Experiment gives Hg2Cd (I4/mmm) a = 3.965, c = 8.607 Å (C11b). We ran PBE on Hg2Cd (space group I4/mmm, No. 139) and found that its crystal density is 11.00 g/cm3, its mean NN distance is 3.207 Å, its unit-cell parameter a is 3.207 Å, its unit cell dimension c is 15.07 Å and its mean distance d_avg of the 12 nearest atoms from the Hg site is 3.338 Å.

We ran r²SCAN+D3(BJ) on Zr3Se2S4 (space group P-1, No. 2) and found that its crystal density is 4.346 g/cm3, its mean NN distance is 2.588 Å, its unit-cell parameter a is 6.420 Å, its b lattice parameter is 6.421 Å, its unit cell dimension c is 7.011 Å and its mean distance d_avg of the 6 nearest atoms from the Zr site is 2.605 Å.

We ran r2SCAN on Ru4C3Si (space group R3, No. 146) and found that its crystal density is 8.176 g/cm3, its mean NN distance is 2.012 Å, its unit-cell parameter a is 6.163 Å, its unit cell dimension c is 8.677 Å and its mean distance d_avg of the 13 nearest atoms from the C site is 2.739 Å.

When SnReS2Se2 (space group P3m1, No. 156) is calculated with r²SCAN+D3(BJ), the crystal density is 6.766 g/cm3, the mean NN distance is 2.538 Å, the unit-cell parameter a is 3.496 Å, the unit cell dimension c is 12.22 Å and the mean distance d_avg of the 6 nearest atoms from the Sn site is 2.626 Å.

When SnFCl (space group P4/nmm, No. 129) is calculated with PBE, the crystal density is 4.716 g/cm3, the mean NN distance is 2.693 Å, the unit-cell parameter a is 4.031 Å, the unit cell dimension c is 7.505 Å and the mean distance d_avg of the 4 nearest atoms from the Sn site is 2.515 Å.

Experiment gives CaIn (Pm-3m) a = 3.856 Å (CsCl type). When CaIn (space group Pm-3m, No. 221) is calculated with PBE, the crystal density is 4.464 g/cm3, the mean NN distance is 3.345 Å, the unit-cell parameter a is 3.862 Å and the mean distance d_avg of the 8 nearest atoms from the Ca site is 3.345 Å.

We ran PBEsol on Zn5Sb (space group R32, No. 155) and found that its crystal density is 6.699 g/cm3, its mean NN distance is 2.607 Å, its unit-cell parameter a is 4.403 Å, its unit cell dimension c is 19.88 Å and its mean distance d_avg of the 12 nearest atoms from the Zn site is 3.004 Å.

When In4P2NSb (space group Pmm2, No. 25) is calculated with PBE, the crystal density is 5.323 g/cm3, the mean NN distance is 2.494 Å, the unit-cell parameter a is 4.091 Å, the b lattice parameter is 4.198 Å, the unit cell dimension c is 11.93 Å and the mean distance d_avg of the 4 nearest atoms from the N site is 2.314 Å.

We ran PBE on RbBi2 (space group Fd-3m) (+2% biaxial strain in the (001) plane) and found that its crystal density is 7.204 g/cm3, its mean NN distance is 3.601 Å, its distance from rubidium to the closest atom in its first coordination shell is 3.955 Å, its longest Rb bond length in the first coordination shell is 4.226 Å and its ε⊥ (normal to the (001) plane) is -2.659 %.

Measurements on KSrCO3F (P-6m2) find a = 5.26, c = 4.696 Å. When KSrCO3F (space group P-6m2, No. 187) is calculated with PBE, the crystal density is 2.943 g/cm3, the mean NN distance is 1.843 Å, the unit-cell parameter a is 5.313 Å, the unit cell dimension c is 4.749 Å and the mean distance d_avg of the 2 nearest atoms from the Sr site is 2.374 Å.

When Te2MoO9 (space group P4/mmm, No. 123) is calculated with PBE, the crystal density is 4.875 g/cm3, the mean NN distance is 1.910 Å, the unit-cell parameter a is 3.831 Å, the unit cell dimension c is 11.49 Å and the mean distance d_avg of the 6 nearest atoms from the Te site is 1.920 Å.

In experiments on SbSI (Pnma), the density is 5.33 g/cm³ (308 K, X-ray) and a = 8.533, b = 4.104, c = 10.142 Å (powder, 300 K, synchrotron XRD, on the paper's own axes). When SbSI (space group Pnma) (started as Pna21) is calculated with PBE+D3(BJ), the crystal density is 5.395 g/cm3, the mean NN distance is 2.711 Å, the unit-cell parameter a is 8.433 Å, the b lattice parameter is 4.056 Å, the unit cell dimension c is 10.10 Å and the shortest Sb nearest-neighbor distance is 2.507 Å.